Calculated properties

Q: What does DFT (PBEsol) give for TaAl (P4/mmm)?
A: The heat of formation is -0.22 eV atom⁻¹.
In experiments on TaAl (phase not stated), the formation enthalpy is -19.2 kcal/mol (298 K).

Q: What does PET-OMat-S (machine-learned potential) give for ZrTi3N2 (Amm2)?
A: The min. optical phonon freq. at Γ (imag. as negative) is -43.96 1/cm.

Task: estimate the DFT (PBEsol) result for zinc monoselenide (at p = 1 GPa).
Answer: atomic volume 22.0 A^3/atom
In experiments on ZnSe (F-43m) at ambient pressure, the volume is 22.76 Å³/atom (diffraction).

Q: What does DFT (PBEsol) give for Al2PSb (P3m1, #156) ((0001) plane strained biaxially by -4.5%)?
A: The out-of-plane strain ε_⊥ for the (0001) orientation is 2.473 %.